First-principles data

Calculations on a tantalum-on-zirconium substitution in tetragonal TiZrBa2O6 [P4mm, No. 99] (1 in 4) with r2SCAN yield a calculated largest spacing between adjacent energy levels near the Fermi level of 2.854 eV and a calculated electronic gap between occupied and empty levels of 0.000 eV. When undoped TiZrBa2O6 (alloy, Pm-3m) is measured, the band gap is 3.3 eV (diffuse reflectance).